Computed values

DFT-PBEsol gives monoclinic MgGeO3 [C2/m, #12] (-3% biaxial strain in the (001) plane) a calculated band gap of 2.86 eV. In experiments on unstrained MgGeO3 (Pbca), the optical gap is 5.68 eV (polycrystal, 295 K, diffuse reflectance).

DFT-PBE predicts that monoclinic In3GaP2As2 [Cm, #8] (+1.6% biaxial strain in the (010) plane) has a strain energy Es of 4.763 meV atom⁻¹ and a mean in-plane normal stress in the tension-positive convention of 1.808 GPa.

rev-vdW-DF2 gives trigonal Mg4S2SeTe [P3m1, #156] a calculated band gap of 1.26 eV.

r2SCAN+rVV10 predicts that tetragonal MgLu2O4 [I4/mmm, #139] has a calculated band gap of 3.87 eV.

DFT-PBE predicts that SrNi2AuGe [P4/nmm] has a cell parameter a of 5.795 Å and a unit cell dimension c of 5.557 Å.

r2SCAN+D4 gives cubic AlSb (on the lattice of GaSb) a harmonic mean of the directional hole effective masses of 0.210 m0. Experiment gives unstrained AlSb (zincblende, F-43m) a hole mass of 0.4 m_e (300 K).

DFT-PBE gives monoclinic Ti2NbN3 [C2/m, #12] (C2/m order with 44% unlike pairs) a V/N of 10.0 Å³/atom.

GFN1-xTB (tight binding) predicts that trigonal ZrWS3Se [P3m1, #156] (remark: doubtful: it relaxed to a cell whose proportions differ from the given one's by over 8%) has a K0 of 57 GPa.